Calculated properties

Calculations on AlF₇Rb₃ [P4/mbm] with HSE06 yield a computed band gap of 0.0 eV.

As measured, N4Zr3 (Pnma) has a band gap of 1.8 eV (optical absorption). With GW (G₀W₀@r2SCAN), we obtain for N₄Zr₃ [Pnma] a computed band gap of 1.9 eV.

Calculations on K3Ce3US8 [R-3m] with HSE06 yield a computed band gap of 2.6 eV.

With HSE06, we obtain for B₂BiCaGaO₇ [Cmm2] a computed band gap of 5.0 eV.